Calculated properties

crystal  symmetry  system  theory  remark  result  measured
ThTe  P63/mmc  -  PBEsol  -  minimum eigenvalue of the electron-phonon resistivity tensor ρ_e-ph at 300 K 17.21 uOhm cm; electrical resistivity anisotropy ratio (max/min) 2.25; resistivity of a square wire of width 8 nm at 300 K 31.8 uOhm cm  -
Ca₂Pd  Pnma, No. 62  -  PBEsol  -  calculated density 3.95 g/cm^3; density of states at the Fermi level 0.47 per eV per atom  -
BaCu₉P₂  I4/mmm, No. 139  -  a learned potential, harmonic, on a structure that the potential relaxed and DFT didn't  -  MLIP-predicted lowest ω_opt(Γ) (< 0 if imaginary) -7 cm^-1; maximum phonon frequency at Γ from a machine-learned interatomic potential (no NAC) 333 cm^-1; lowest phonon frequency at cell-doubling wavevectors from a machine-learning potential (negative if imaginary) -18 cm^-1; wavenumber of the largest imaginary mode from a machine-learned force field (written as negative, 0 if absent) -18 cm^-1; MLIP maximum phonon frequency 333 cm^-1  -
HfWSi  F-43m, No. 216  -  r2SCAN  -  E_f 0.64 eV per atom  -
CoRh₂Zn  Pmc2₁, No. 26  -  r2SCAN  -  atomic volume 13.1 Å³ per atom  -
Ba2CaWO6  I4/m  -  r2SCAN  -  E_f -3.07 eV per atom  -
NaPd₂In  I4/mmm, No. 139  -  r2SCAN, from the optical spectrum  -  intraband plasma energy ħω_p 6.47 eV  -
NaUO₂(BO₃)  Cm, No. 8  -  r2SCAN+rVV10  -  min. optical phonon freq. -27 cm^-1; top of the phonon spectrum at Γ with the LO–TO correction applied 1459 cm^-1  -
Cs₂LiGaF₆  Fm-3m, No. 225  -  r2SCAN  -  high-frequency relative permittivity 2.33; lowest Γ-point optical vibrational wavenumber -73 cm^-1; top of the phonon spectrum at Γ with the LO–TO correction applied 475 cm^-1  -
LiSmSe₂  R-3m, No. 166  -  r2SCAN+rVV10  -  calculated density 5.48 g/cm^3; energy above the lowest-energy combination of other phases -18 meV/atom  -
ordered LiI₀.₅Br₀.₅  R-3m, No. 166  -  r2SCAN+D4  -  calculated density 3.88 g/cm^3; energy above the lowest-energy combination of other phases 26 meV/atom  -
iridium disulfide (IrS₂)  Pa-3, No. 205  -  r2SCAN  the magnetic order is undecided  largest local moment 0.19 μB; magnetic polarization J 0.17 T; magnitude of the spin polarization at the Fermi level 23 %; FM stabilisation energy against the most favourable competing order 0.0 meV per magnetic atom  -
cadmium pyroborate (Cd₂B₂O₅)  P-1, No. 2  -  HSE06  -  calculated E_gap 4.36 eV  -
CsCu₂Si  R-3m, No. 166  -  PBEsol  -  minimum eigenvalue of the electron-phonon resistivity tensor ρ_e-ph at 300 K 17.56 uOhm cm; electrical resistivity anisotropy ratio (max/min) 13.48; phonon-limited electrical resistivity at 77 K from the Ziman formula 5.15 uOhm cm; relative temperature coefficient of the electron-phonon resistivity, d(ln ρ)/dT, at 300 K 0.35 % per K; electron mean free time in the Drude model at 300 K 8.1 fs; plasma frequency (PBEsol) 4.89 eV  -
Sr₂ZnN₂  I4/mmm, No. 139  temperature: 300, bands: hse06, carriers: holes, doping: 19  phonons at Γ and the response to a field (r2SCAN+rVV10)  -  total (electronic + ionic) dielectric constant passed to AMSET 14.9; effective polar optical phonon energy 44 meV  -
Nd₂V₂O₄(SeO₃)₄·H₂O  C2/c, No. 15  -  r2SCAN  4f levels left out  calculated E_g^dir 2.25 eV  -
PtGeO₄  Fdd2, No. 43  -  r2SCAN  -  calculated E_g^dir 1.46 eV  -
HgB2S4  P-1  -  r2SCAN  -  atomic volume 23.6 Å³ per atom  -
SrYPt2As2  P63/mmc  -  anisotropic Eliashberg theory in PBEsol  -  anisotropic Eliashberg T_c 0.7 K  -
Cs₂PbGeCl₆  Pc, No. 7  -  r2SCAN  -  calculated density 3.75 g/cm^3; energy above the lowest-energy combination of other phases 23 meV/atom; E_coh 3.22 eV per atom  -
CsBrF₂  C2/m, No. 12  -  r2SCAN+rVV10  -  atomic volume 22.7 Å³ per atom  -
uranyl molybdate (UMoO₆)  R3, No. 146  -  r2SCAN+rVV10  -  E_f -2.58 eV per atom  UMoO6 (P21/c): formation enthalpy -1972 kJ/mol (give or take 0.017, at 298 K, by scanning calorimetry of its decomposition)
Cs₂Al₂As₂O₇  P-3m1, No. 164  -  a calculation of effective masses (r2SCAN on HSE06's structure, without spin-orbit coupling)  -  lowest hole effective mass in any crystal direction 5.72 m0; energy separation to the next band at the valence band maximum 0.04 eV; closest approach in energy of the next band to the lowest conduction band in the vicinity of the CBM 0.84 eV; closest approach in energy of the top valence band to the next lower band around the VBM 0.00 eV  -
TlCuPdSe₅  P2₁/m, No. 11  -  r2SCAN  -  atomic volume 24.7 Å³ per atom  -